At the r²SCAN level, ZnSnSi2O6 in C2/c, No. 15 (+0.75% biaxial strain in the (100) plane) shows a V/N of 13 Å³ per atom.

According to PET-OMAD-S (machine-learned potential), SnHfS4 in Cmmm, No. 65 (-0.75% uniaxial strain along [100]) has a V/N of 22 Å³ per atom.

At the PBE level, Sn2Ge5C in P3m1, No. 156 shows a V/N of 24 Å³ per atom.

At the LDA level, Ni3Cu3Sn2 in R3m (at 3 GPa) shows a V/N of 13 Å³ per atom.

According to GFN1-xTB (tight binding), Ni3Si in Pm-3m (at 2.5 GPa) has a V/N of 12 Å³ per atom.

At the PBE level, Pd2Pb in P63/mmc shows a V/N of 19 Å³ per atom.

According to PBE, GeHfO4 in P-421m, No. 113 has a V/N of 11 Å³ per atom. Experiment gives GeHfO4 (I41/a) a volume of 10.34 Å³/atom (diffraction).

According to PBE, CuCo4AlSe8 in F-43m has a V/N of 19 Å³ per atom.